r2SCAN+D3(BJ) run on CdAt2 in R-3m (remark: without LO-TO splitting) finished: maximum zone-center phonon frequency (no LO-TO splitting) = 122 1/cm
r2SCAN+SOC run on CaPtIn5 in P4/mmm finished: cell volume per atom = 23.7 Å^3/atom
optPBE-vdW run on rhombohedral moly disulfide, at 1 GPa (remark: without LO-TO splitting) finished: maximum zone-center phonon frequency (no LO-TO splitting) = 450 1/cm; vs measured: MoS2 (P63/mmc) at ambient pressure: highest zone-centre phonon 470 cm⁻¹ (300 K, infrared reflectivity)
r2SCAN run on YBi3O4Se2 in Amm2, +1% biaxial strain in the (001) plane, other dimensions held (remark: without LO-TO splitting) finished: maximum zone-center phonon frequency (no LO-TO splitting) = 510 1/cm
PBEsol run on HgBe3S2Se2 in Cmm2 finished: average electron effective mass = 0.18 m0
HSE12s+SOC run on In4BAs2PSb2 in Cm, -0.8% biaxial strain in the (001) plane finished: calculated band gap = 0.39 eV
r2SCAN+SOC run on LaPdGa2Al4 in P4/mmm finished: cell volume per atom = 18.8 Å^3/atom
HSE06 run on MgV2O6 in C2/m (remark: doubtful: the cells may differ in a second way, such as a distortion that only some of them made, so their differences needn't come from the stated change) finished: calculated minimum vertical band gap = 4.292 eV
HSE06 run on RhPt4Al5 in P4/m finished: calculated band gap = 0.00 eV
WC run on Sr4PbSe5 in I4/m finished: calculated minimum vertical band gap = 2.153 eV
r2SCAN run on Ti3Si in I4/mmm (remark: without LO-TO splitting) finished: maximum zone-center phonon frequency (no LO-TO splitting) = 335 1/cm
N12 run on GaAlN2 in P4/mmm, +3% uniaxial strain along [100] finished: strain energy per atom = 10.25 meV per atom, uniaxial normal stress (compression negative) = 12.47 GPa
PBEsol run on MgSc3N in Pm-3m finished: enthalpy of formation = -0.88 eV/atom
AM05 run on MgZn3O4 in P-43m, at 8 GPa finished: cell volume per atom = 11.3 Å^3/atom
r2SCAN+D3(BJ)-ATM+SOC run on Zr3CuZn2 in P4mm finished: density of electronic states g(E) within roughly 0.2 eV on either side of the Fermi level = 0.620 states/eV per atom
WC run on PdPtS2 in I4122 finished: enthalpy of formation = -0.42 eV/atom